First-principles data

monoclinic AgBi3S5 (C2/m, no. 12) by HSE06 → calculated electronic band gap 1.1 eV [measured: band gap 0.6 eV (polycrystal, 295 K, diffuse reflectance absorption edge)]
AgBS2 (P-4m2) by HSEsol → cell volume per atom 16 A^3/atom
Hf2ZnGa (I4/mmm) by PBE → net magnetization 0.0 μB/atom
monoclinic NaLu2TaO6 (P21, no. 4) by HSE06 → calculated electronic band gap 6.1 eV
orthorhombic TaNCl (Pmmn, no. 59), compare: mixture by PBEsol against the same mixture → PBEsol decomposition energy ΔE_decomp (compound minus competing-phase mixture) 38 meV per atom
monoclinic NiAsP (Cc, no. 9) by r2SCAN → ρ 5.63 g/cc, formation energy ΔE_cp relative to the most competing phases 79 meV per atom, cohesive energy (E_coh) 3.91 eV/atom
RhPt4Al3 (Pbam) by PBE → ρ 13.68 g/cc, formation energy ΔE_cp relative to the most competing phases 2 meV per atom, cohesive energy (E_coh) 5.68 eV/atom, DOS(E_F) 0.24 per eV per atom
monoclinic CsCd2Se3 (Cm, no. 8), without spin polarization by r²SCAN+rVV10 → ρ 5.03 g/cc, cohesive energy (E_coh) 2.78 eV/atom
monoclinic ZnCoMnO3 (Cc, no. 9) by r²SCAN+U → ρ 5.09 g/cc, formation energy ΔE_cp relative to the most competing phases 16 meV per atom
monoclinic LiH2PO4·H2O (C2, no. 5) by r²SCAN+D4 → heat of formation -1.7 eV/atom
monoclinic ThZr2S4 (P2/m, no. 10) by r2SCAN → modulus of rigidity 42 GPa, modulus of elasticity in tension 110 GPa
monoclinic zirconium oxide (C2/m, no. 12) by r2SCAN → net magnetization 0.0 μB/atom
rhombohedral PbPdF6 (R-3, no. 148) by PBE → net magnetization 0.0 μB/atom
CsScBr3 (P63/mmc) by r²SCAN+rVV10 → ρ 4.31 g/cc, cohesive energy (E_coh) 3.80 eV/atom
naquite (iron monosilicide), without spin polarization by r²SCAN+rVV10 → modulus of rigidity 171 GPa, modulus of elasticity in tension 418 GPa [measured: FeSi (P213): shear modulus 116.5 GPa (ultrasonic interferometry with synchrotron X-rays), Young's modulus 312 GPa (polycrystal, 273 K, flexural resonance)]
tetragonal CsTl4I5 (P4/mmm, no. 123) by rev-vdW-DF2 → ρ 6.77 g/cc, formation energy ΔE_cp relative to the most competing phases 15 meV per atom